At the PW91 level, EuCdZnP2 (P3m1) shows a largest atomic spin magnetic moment of 6.732 μB.

According to r2SCAN, CaMnTe2 (C2/m) (-2.25% uniaxial strain along [010]) has a largest atomic spin magnetic moment of 4.405 μB.

At the PBE+U level, Rb2V4O7 (P-31m) shows a largest atomic spin magnetic moment of 1.940 μB.

At the PBE+D3(BJ) level, Mn5SbO12 (C2/m) (+1.2% biaxial strain parallel to (001)) shows a largest atomic spin magnetic moment of 2.871 μB, an energy relative to the unstrained structure of 3.544 meV/atom and an avg. in-plane stress (+ = tension) of 4.291 GPa.

At the HSEsol level, Ti2Cl3I3 (Pm) shows a largest atomic spin magnetic moment of 0.000 μB.

At the PBEsol level, Ba2ScRuO6 (Fm-3m) (remark: doubtful: the smearing may have much effect on the result) shows a largest atomic spin magnetic moment of 1.707 μB. When it is measured, the ordered moment is 2.04 μB (for Ru, 3 K, neutron powder diffraction).

At the PBE level, Rb2NiP2 (Cmcm) shows a largest atomic spin magnetic moment of 0.000 μB.

At the HSE03 level, rock-salt MnS (Fm-3m) (constrained to the CdS lattice) shows a largest atomic spin magnetic moment of 4.595 μB. Experiment gives unstrained MnS (α, Fm-3m) an ordered moment of 5 μB (for Mn, 4.2 K).

According to PBE, mikasaite (Fe2S3O12) (+2% biaxial strain parallel to (0001)) has a largest atomic spin magnetic moment of 3.974 μB. In the lab, Fe2S3O12 (monoclinic, P21/c) shows an ordered moment of 4.52 μB (for Fe, 4.2 K, both Fe sites constrained equal, powder neutron diffraction).

At the r2SCAN level, Cu2Cr3GaO8 (R-3m) shows a largest atomic spin magnetic moment of 2.800 μB.

According to LDA, Ti3VO8 (Cm) (-3% biaxial strain in the (001) plane, other dimensions held) has a largest atomic spin magnetic moment of 0.920 μB.

At the LDA+U level, Fe2Se3O9 (P6_3/m) (remark: not the ground state) shows a largest atomic spin magnetic moment of 4.244 μB.